Simulation summary

With DFT (PBE), we obtain for monoclinic TiInN2 (space group C2/m) a lattice constant a of 10.41 Å, a cell length b of 3.136 Å, a unit-cell parameter c of 5.717 Å, a theoretical density of 6.868 g/cm³, an average nearest-neighbor distance ⟨d_NN⟩ of 2.154 Å and a ∠(a, c) of the conventional cell of 98.95 deg.
With r2SCAN meta-GGA, we obtain for hexagonal VN (space group P63/mmc) (-1% biaxial strain in the (0001) plane) a lowest Γ-point phonon frequency excluding acoustic modes (imaginary reported as negative) of 290.5 cm-1.
With revPBE, we obtain for Mg6Se5Te (space group P3m1) an average electron effective mass of 0.20 mₑ.
With DFT-LDA, we obtain for orthorhombic ZrTa3C4 (space group Pmmm) (remark: doubtful: the k-mesh, or the interpolation on it, may be too coarse) a D(E_F) of 0.362 states/eV per atom.
Calculations on MnP-type NiSi (space group Pnma) with PET-MAD-S 1.6 (machine-learned potential) yield an average volume per atom of 12 Å3/atom. In the lab, it shows a volume of 12.10 Å³/atom (diffraction).
Calculations on tetragonal ZrOTe (space group I-4m2) with DFT (PBEsol) yield a formation energy per atom of -1.2 eV per atom.
With SCAN, we obtain for omega-Nb (space group P6/mmm) a density of states within about 0.2 eV of the Fermi energy of 0.934 states/eV per atom and an average band velocity magnitude at E_F of 4.818 10⁵ m/s.
Calculations on monoclinic Na2MgGeO4 (space group C2/m) (-1.5% biaxial strain in the (001) plane) with PET-OMAD-S (machine-learned potential) yield a strain energy per atom of 3.784 meV/atom and a direction-averaged in-plane stress σ_ip (positive for tension) of -4.047 GPa.
Calculations on trigonal ordered Sn1.5Ge0.5C (space group P3m1) with PET-OMAD-S (machine-learned potential) yield a formation energy per atom of 0.7 eV per atom.
Calculations on TaInO2 (space group P-6m2) with DFT (PBEsol) yield a density of states within about 0.2 eV of the Fermi energy of 0.312 states/eV per atom.
Calculations on cubic perovskite KPbBr3 (space group Pm-3m) with DFT (PBEsol) yield a calculated band gap of 1.4 eV.
Calculations on a 2D sheet of MgO with DFT (PBEsol) yield a calculated band gap of 3.0 eV.
Calculations on trigonal CuCo2MnGe2 (space group P-3m1) with DFT (PBEsol) yield a formation energy per atom of -0.1 eV per atom.
With DFT (PBE), we obtain for monoclinic Sc5AlN6 (space group C2/m) (+1% uniaxial strain along [100]) a strain energy per atom of 1.168 meV/atom and a uniaxial stress σ (positive in tension) of 3.371 GPa.
With DFT (PBEsol), we obtain for rhombohedral BiGaO3 (space group R3c) (-2.25% biaxial strain in the (0001) plane) an out-of-plane strain ε_⊥ for the (0001) orientation of 1.521 %.
Calculations on cubic BaTiO3 (space group Pm-3m) with DFT (PBEsol) yield a mean clamped-ion dielectric constant of 6.753, an orientationally averaged refractive index in the long-wavelength limit of 2.599 and a refractive index difference n_e − n_o of 0.000. When BaTiO3 (Pm-3m) is measured, the refractive index is 2.4 (cubic, single crystal, approximate, above Curie point, interferometry). When BaTiO3 (P4mm) is measured, the electronic permittivity is 5.8 (square of refractive index) and the size of the birefringence is 0.064 (single crystal, at 600 nm).
With DFT-LDA, we obtain for diamond cubic Si (space group Fd-3m) an average volume per atom of 20 Å3/atom. Experimentally, it has a volume of 20.02 Å³/atom (300 K, diffraction).
Calculations on Al3GaTe4 (space group I422) with DFT-LDA yield an average volume per atom of 26 Å3/atom.
Calculations on Pb2CO2 (space group I-4m2) with PBE+D3 yield a calculated band gap of 0.0 eV.
Calculations on MnCo2 (space group P-3m1) with r2SCAN meta-GGA yield a density of states within about 0.2 eV of the Fermi energy of 1.489 states/eV per atom and an average band velocity magnitude at E_F of 2.986 10⁵ m/s.
With DFT (PBE), we obtain for orthorhombic ordered PbS0.5Se0.5 (space group Pmm2) an average electron effective mass of 0.12 mₑ.
With DFT-LDA, we obtain for rhombohedral AgNO3 (space group R-3c) a mean clamped-ion dielectric constant of 3.793 and an orientationally averaged refractive index in the long-wavelength limit of 1.948. Experimentally, AgNO3 (Pbca) has a refractive index of 1.729 (at 589 nm).
With DFT (PBEsol), we obtain for D03 Fe3Ga (space group Fm-3m) a net spin moment of 1.5 μ_B/atom.
With DFT (PBEsol), we obtain for rhombohedral ordered Sn0.125Si0.875 (space group R3) (-4.5% biaxial strain in the (11-20) plane) a strain energy per atom of 46.44 meV/atom and a direction-averaged in-plane stress σ_ip (positive for tension) of -8.332 GPa.